Simulation summary

compound & space group & system & method & remark & result & expt. \\
\hline
NaGeBiTe₃ & P3m1 & - & MACE-MPA-0 (machine-learned potential) & - & Hill shear modulus 15.88 GPa; modulus of elasticity (Hill average) 40.62 GPa; C11 57.26 GPa; C12 18.85 GPa; C13 20.52 GPa; C33 43.22 GPa & - \\
Cs2PtI2Br2 & Pmm2 & - & DFT-PBEsol & - & bulk modulus B 9 GPa & - \\
CrGaSe3 & P-1 & Al substituting for Ga, 1 in 6 & PBEsol+DMFT & - & largest long-lived d-shell local moment in the paramagnetic state 3.249 μB; highest instantaneous on-site magnetic moment of the d electrons 3.447 μB & - \\
GdScO₃ & P2₁/m & - & DFT-r2SCAN & without LO-TO splitting & maximum zone-center phonon frequency (no LO-TO splitting) 624 cm⁻¹ & GdScO3 (Pnma): highest zone-centre phonon 669 cm⁻¹ (single crystal, polarized Raman scattering at room temperature) \\
Rb3K2AuBi2 & R-3m & neutral Rb-on-Au antisite, 32-atom cell, from the pure elements & AM05 & doubtful: it includes the strain energy of another functional's geometry & defect formation enthalpy ΔHf 1.6 eV & - \\
PdSn₂ & Fm3̄m & neutral Pd antisite on the Sn site, 24-atom cell, Sn-rich & DFT (LDA) & doubtful: it includes the strain energy of another functional's geometry & defect formation enthalpy ΔHf 1.8 eV & - \\
WB₂ (112̄0) surface & R3̄m & 11.7 Å film & DFT-r2SCAN & - & N(E) within ~0.2 eV of EF 0.201 states/eV per atom & - \\
Sn3O4 & P21/c & - & r2SCAN+D3(BJ) & - & unit cell dimension a 8.157 angstrom; lattice constant b 4.849 angstrom; c 5.756 angstrom & - \\
MnPt2Se6 & C2/m & sheet, 2 layers & r2SCAN+rVV10 & - & net magnetization 0.3 μ_B/atom & - \\
Mg₅Pd₄Sn & P4/mmm & - & SevenNet-l3i5 (machine-learned potential) & - & C44 19.32 GPa; Poisson's ratio (Voigt–Reuss–Hill average) 0.419; isotropic aggregate VP 4.007 km/s; S-wave velocity of the polycrystalline material 1.496 km/s; Debye characteristic temperature from elastic data 194.1 K & - \\
Ca₆Cu₂PdAu₃ & Cmmm & - & DFT-r2SCAN & - & average volume per atom 23 Å³ per atom & - \\
ordered Sr₄As₀.₅P₂.₅ & I4̄ & Ca-on-Sr substitution (site 1 of 2), 12.5% Ca & DFT-PBEsol & - & N(E) within ~0.4 eV of EF 0.811 states/eV per atom & - \\
TiTaNb₂C₃ (112̄0) surface & R3m & 4.7 Å film & PET-OMat-S (machine-learned potential) & - & surface energy γ 3.0 J m-2 & - \\
Ru5CoAl6 & P4/mmm & neutral Ru vacancy (site 3 of 3), 24-atom cell, from the pure elements & DFT-HSE06 & doubtful: it includes the strain energy of another functional's geometry & defect formation enthalpy ΔHf 1.5 eV & - \\
Fe₅PtPd₂Ni₂ & P4mm & Pb-on-Pd substitution (site 1 of 2), 12.5% Pb & DFT-PBEsol & - & N(E) within ~0.4 eV of EF 0.812 states/eV per atom; near-EF spin polarization -50.19 %; M_tot per cell 63.3 μB; largest local magnetic moment (spin contribution) 2.861 μB & - \\
Cs2KLi3Se3O12 & Imm2 & - & SCAN+rVV10 & doubtful: it includes the strain energy of another functional's geometry & mixing energy relative to CsLiSeO₄ and KLiSeO₄ in the F4̄3m structure 0.110 meV atom⁻¹ & - \\
In6NSb3As2 & Cm & - & DFT-r2SCAN & - & crystallographic density Dx 5.832 g/cc; avg. NN distance rNN 2.539 angstrom; unit cell dimension a 16.26 angstrom; lattice constant b 4.325 angstrom; c 10.25 angstrom; lattice angle β of the conventional cell 105.8 deg & - \\
Li₂NbVSe₄ (112̄0) surface & P6̄m2 & 6.8 Å film & DFT-PBEsol & - & WF 4.4 eV & - \\
ordered La₄Ge₂.₅Sn₀.₅ & I4̄ & neutral Sn antisite on the Ge site (site 1 of 2), 28-atom cell, from the pure elements & r2SCAN+D3(BJ)-ATM+SOC & doubtful: it includes the strain energy of another functional's geometry & defect formation enthalpy ΔHf 0.2 eV & - \\
HfTa2MoC4 & I-4m2 & - & EV93 & - & N(E) within ~0.4 eV of EF 0.373 states/eV per atom & - \\
AlBNP (112̄0) surface & P3m1 & 7.9 Å film & DFT-r2SCAN & - & surface energy γ 1.4 J m-2 & - \\
PtAg8 & I4/mmm & - & DFT-PBEsol & - & E_form 0.0 eV atom⁻¹ & - \\
Y₂CN₂O₂ (112̄0) surface & P3̄m1 & 9.2 Å film & DFT-PBEsol & - & surface energy γ 1.0 J m-2 & - \\
La₂NiCuSi₄ & Amm2 & neutral Cu antisite on the Si site (site 1 of 4), 32-atom cell & DFT-r2SCAN & - & average nearest-neighbor outward relaxation at the defect site 0.094 angstrom; largest displacement magnitude among host-lattice atoms 0.137 angstrom & - \\